Simulation summary

r²SCAN run on Sc₆Ni₂Ge (space group Immm, orthorhombic), (101) facet, no spin finished: work function = 3.70 eV
r²SCAN run on NaTa₂N₃ (space group P-3m1, trigonal) finished: elongation of the equilibrium shape = 1, flatness of the equilibrium shape = 1.171, share of the equilibrium shape on its main form of face = 88 %, mean surface energy of the equilibrium shape = 0.98 J/m², formation energy of a 5 nm particle = -1.000 eV per atom, sphericity of the equilibrium shape = 0.83
r²SCAN run on LiAg3Cu4Al8Te16 (space group I-4), (100) surface finished: surface energy = 0.36 J/m²
r2SCAN+rVV10 run on ZnInAlSe4 (space group I-4) finished: net moment = 0.00 μB per atom
r²SCAN run on η-Fe₅Si₃ finished: density = 6.61 g/cm³, energy above competing phases = 6 meV/atom, cohesive energy = 4.91 eV/atom, states at Fermi level = 0.56 per eV per atom [expt.: density = 6.55 g/cm³ (hexagonal)]
r²SCAN run on ScTi₄N (space group C2/c, monoclinic) finished: energy of formation = -0.66 eV per atom
r2SCAN+rVV10 run on chalcopyrite CdSnSb₂ finished: density = 5.73 g/cm³, energy above competing phases = -5 meV/atom, cohesive energy = 2.65 eV/atom
r2SCAN+U run on LaY₇Cr₈Te₈O₄₈ (space group P-1, triclinic) finished: shear modulus = 76 GPa, Young's modulus = 197 GPa
r2SCAN+U run on CuNi₉O₁₀ (space group P-1, triclinic) finished: energy of a vacancy of O in a face = 4.28 eV
r²SCAN run on Sr₁₃Ir₂ (space group P-1, triclinic), (01-1) facet finished: surface energy = 0.37 J/m²
r²SCAN run on Pr3Si2S8Br (space group C2/c) finished: volume = 24.0 Å³ per atom [expt.: volume = 23.20 Å³/atom (diffraction)]
r²SCAN run on Ca7Pb3O2 (space group Cmmm), (010) surface (remark: on (010), N next to Ca, H to Ca and Pb) finished: barrier to splitting adsorbed NH3 in r2SCAN = 1.50 eV, barrier to splitting gaseous NH3 in r2SCAN = 0.66 eV, transition-state energy for splitting NH3 in r2SCAN = 0.665 eV